DFT results

DFT-PBEsol predicts that GaRh2Ba2 (R-3m) has a frequency of the lowest Γ-point optical mode (negative values denote imaginary frequencies) of 31.94 1/cm.

HSE12s+SOC predicts that AlIn4Ir4B (C2/m) has a calculated bandgap of 0.00 eV.

PBEsol+D3(BJ) predicts that Ga2TeS (R3m) has a hole conductivity effective mass (directional harmonic mean) of 0.385 m0.

DFT-HSE06 gives BaCaSnF8 (Cm) (remark: doubtful: it includes the strain energy of another functional's geometry) an enthalpy of mixing ΔH_mix from the C2/m end members Ca2SnF8 and Ba2SnF8 of 19.75 meV atom⁻¹.

Experimentally, GaAl3N4 (alloy, P63mc) has a band gap of 5.2 eV (film, doped, 295 K, photoluminescence). r2SCAN-L predicts that GaAl3N4 (P-43m) has a calculated bandgap of 3.77 eV.

DFT (LDA) predicts that Ti3CuAl2 (P4/mmm) has a formation energy from the elements of -0.32 eV/atom.

MS2 gives CsGaF4 (P4/mmm) a calculated bandgap of 5.75 eV.

PET-OMAD-S (machine-learned potential) gives Bi2HfCa (C2/m) a volume of 28.8 Å^3/atom.

PET-OMat-S (machine-learned potential) gives CrNb5 (Cmmm) (remark: without LO-TO splitting) an ω_max(Γ) of 243 1/cm.

DFT-r2SCAN predicts that NiCoB2 (Amm2) (at 12 GPa) has a volume of 7.5 Å^3/atom.

PET-OMAD-S (machine-learned potential) predicts that Ta4V (R-3m) has a frequency of the lowest Γ-point optical mode (negative values denote imaginary frequencies) of 91.38 1/cm.

DFT-r2SCAN predicts that RbCdInCl6 (P312) has a CBM effective mass of 0.67 m0.

BEEF-vdW gives HfZr2Au (P4/mmm) a formation energy from the elements of -0.29 eV/atom.

MACE-MPA-0 (machine-learned potential) gives Hf2ZrS2Se4 (P3m1) (remark: doubtful: it includes the strain energy of another functional's geometry) a formation energy from the elements of -1.41 eV/atom.

DFT-PBEsol predicts that Fe2LaSi (R-3m) has a bulk modulus B of 112 GPa.

Experiment gives unstrained Mn3Ge (hexagonal, breathing kagome, P63/mmc) an ordered moment of 2.2 μB (for Mn, 10 K, polarized neutron diffraction). LDA (VWN) predicts that hexagonal Mn3Ge ((0001) plane strained biaxially by +2.4%, remaining dimensions unchanged) has a DOS near EF (about ±0.2 eV) of 0.997 states/eV per atom, a spin polarization ratio near the Fermi energy of -18.06 % and a highest spin moment of any atom of 2.997 μB.

DFT-HSE06 gives Ag3As11 (Cm) (-2% biaxial strain in the (001) plane) a calculated bandgap of 0.82 eV.

PET-OMAD-S (machine-learned potential) predicts that MgCd2S3 (P-3m1) (-0.5% biaxial strain in the (0001) plane) has an energy relative to the unstrained structure of 0.402 meV atom⁻¹ and a mean in-plane stress (negative in compression) of -0.684 GPa.

DFT-PBEsol predicts that Zn3Ag3Al2 (P-62m) has a frequency of the lowest Γ-point optical mode (negative values denote imaginary frequencies) of 16.96 1/cm.

GAM predicts that Hg7PbSSe7 (P3m1) has a formation energy from the elements of -0.07 eV/atom.

DFT-r2SCAN predicts that PtCoBr6 (R-3) has a total magnetic moment per atom of 0.38 μB per atom.

DFT-PBEsol predicts that NiHfSrAs2 (I-4m2) (with the lattice vectors of SrTiNiAs2) has a DOS near EF (about ±0.2 eV) of 0.133 states/eV per atom.

vdW-DF-cx predicts that Zn2HgCdS4 (P-42m) (under +5.4% shear between [110] and [001]) (remark: doubtful: the differences between the cells may be largely numerical noise or rounding) has a frequency of the lowest Γ-point optical mode (negative values denote imaginary frequencies) of 32.69 1/cm.

HISS predicts that MgCdZn2S4 (P-42m) has a calculated smallest valence-to-conduction band gap at the same k-point of 3.695 eV.

DFT-HSE06 predicts that AlGa4BN6 (R3) has a calculated bandgap of 4.10 eV.

DFT (LDA) gives In4Pd3Ni (Im-3m) a DOS near EF (about ±0.4 eV) of 0.369 states/eV per atom and an enthalpy of mixing ΔH_mix from the Pm-3m end members PdIn and NiIn of 20.88 meV atom⁻¹.

Experimentally, NbS2 (3-layer polytype, R3m) has a highest zone-centre phonon of 450 cm⁻¹ (Raman spectroscopy). GFN1-xTB (tight binding) gives niobium disulphide (NbS2) (R-3m) (remark: without LO-TO splitting) an ω_max(Γ) of 357 1/cm.

PBEsol+DMFT predicts that Co2LaSiGe (I4mm) has a calculated bandgap of 0.00 eV.

DD-r2SCANH gives TaCa2NO3 (Cmcm) (with the lattice vectors of Sr2TaNO3) a calculated bandgap of 2.53 eV.

SevenNet-0 (machine-learned potential) gives Ti2K2F4BrCl3 (I4mm) a volume of 22.2 Å^3/atom.

PET-OMat-S (machine-learned potential) gives AuTa2 (Fmmm) (remark: without LO-TO splitting) an ω_max(Γ) of 172 1/cm.

DFT-r2SCAN gives CdSiPAs (I212121) a frequency of the lowest Γ-point optical mode (negative values denote imaginary frequencies) of 58.65 1/cm, a directionally averaged lattice thermal conductivity κL at 300 K of 8.915 W/(m·K) and an isotropic average of the lattice thermal conductivity tensor at 300 K in the absence of isotopic disorder of 9.079 W/(m·K).